With MACE-MPA-0 (machine-learned potential), we obtain for RuO$_2$ (ruthenium oxide) in No. 136 a mean atomic volume of 11.0 Å^3/atom. In experiments on RuO2 (P42/mnm), the volume is 10.45 Å³/atom (diffraction). Calculations on AgGaSe$_2$ (silver gallium diselenide) in No. 156 with PBEsol yield a mean atomic volume of 21.4 Å^3/atom. When AgGaSe2 (I-42d) is measured, the volume is 24.42 Å³/atom (diffraction). Calculations on In$_2$Te$_3$ (diindium tritelluride) in No. 109 with r²SCAN yield a mean atomic volume of 42.3 Å^3/atom. When In2Te3 (F-43m) is measured, the volume is 35.18 Å³/atom (diffraction). Calculations on OsO$_2$F$_4$ in No. 169 (+1% biaxial strain parallel to (0001)) with HSE06+D3(BJ) yield a mean atomic volume of 14.7 Å^3/atom.